Computed values

* ZrZnCu (P-6m2): HSE06 calculated bandgap energy 0.00 eV
* ordered Sn0.125Si0.875 (P-4m2), +2.4% biaxial strain in the (001) plane, other dimensions held: r²SCAN calculated bandgap energy 0.46 eV
* YScIn (P4/nmm): AM05 calculated bandgap energy 0.00 eV
* BVO4 (I41/amd), on the lattice of BTaO4: GGA-PBEsol calculated bandgap energy 0.77 eV
* Sr2CaPt3Si6 (C2/m): HSE06 calculated bandgap energy 0.00 eV
* SrPd (R-3m), on the lattice of SrCu: GGA-PBEsol calculated bandgap energy 0.00 eV
* Ca2V2O7 (P-1): HSE06 calculated bandgap energy 4.52 eV; vs experiment: band gap = 2.67 eV (powder, UV-visible absorption edge)
* GePb3C3Sn (Pmm2): HLE17 calculated bandgap energy 0.00 eV
* TiNbRu2 (P4/mmm), +2.4% shear strain between [100] and [001]: OFR2 calculated bandgap energy 0.00 eV
* Zr2VC (P-6m2): GGA-PBEsol calculated bandgap energy 0.00 eV
* TaRu (P4/nmm): HSE06 calculated bandgap energy 0.00 eV
* Sb2Se2Te (R-3m), -1% uniaxial strain along [11-20]: HSE06+D3(BJ) calculated bandgap energy 0.43 eV
* α-Bi2SeO5 (Aem2): HSE06+D3(BJ) calculated bandgap energy 4.13 eV
* Cu2CdSiS2Te2 (Fmm2), at 2 GPa: GW (G0W0@r2SCAN) calculated bandgap energy 1.09 eV
* Mg2ZnCdHf2O8 (Imm2): HSE06 calculated bandgap energy 4.68 eV
* hexagonal Li3P (P63/mmc), at 9 GPa: TASK calculated bandgap energy 1.42 eV
* Rb4AuCl3 (Cmmm), on the lattice of Rb4AuBr3: GGA-PBEsol calculated bandgap energy 3.36 eV
* Ba2HfSe4 (I4/mmm), +1.5% biaxial strain in the (001) plane, other dimensions held: GGA-PBEsol calculated bandgap energy 0.36 eV
* In2GaAlAs4 (Cm): GW (G0W0@HSE06) calculated bandgap energy 1.14 eV
* WTa2 (P-1): r²SCAN calculated bandgap energy 0.00 eV
* KSnFI2 (P21/m), -1.5% biaxial strain in the (001) plane: GW (G0W0@r2SCAN) calculated bandgap energy 4.13 eV
* Cs2NaCaF6 (Fm-3m), at 6 GPa: HSE12s calculated bandgap energy 0.00 eV
* Pb3SnSe4 (C2/m): r²SCAN calculated bandgap energy 0.34 eV
* Li4CuPBrCl (Imm2): GW (G0W0@r2SCAN) calculated bandgap energy 2.18 eV
* CuGa3P2Te2 (P-4m2): mBJ calculated bandgap energy 0.89 eV
* Sc2MnIr2Sn (P-3m1): PBEsol+SOC calculated bandgap energy 0.00 eV
* NaLiSeO4 (I-4): GGA-PBEsol calculated bandgap energy 4.09 eV
* Ta2Nb2CN (Imm2): HSE12s calculated bandgap energy 0.00 eV
* YAlO3 (Pnma), -1.6% biaxial strain in the (001) plane: HISS calculated bandgap energy 8.11 eV
* Sc3Ir2Sn (P4/mmm): LDA calculated bandgap energy 0.00 eV
* half-Heusler HfIrBi: B3PW91 (remark: doubtful: the run may have ended in a false, metastable or unconverged electronic or spin state) calculated bandgap energy 0.23 eV
* Ba2AgAuO4 (C2/m), +3.38% shear strain between [100] and [001]: PBE0+SOC calculated bandgap energy 2.81 eV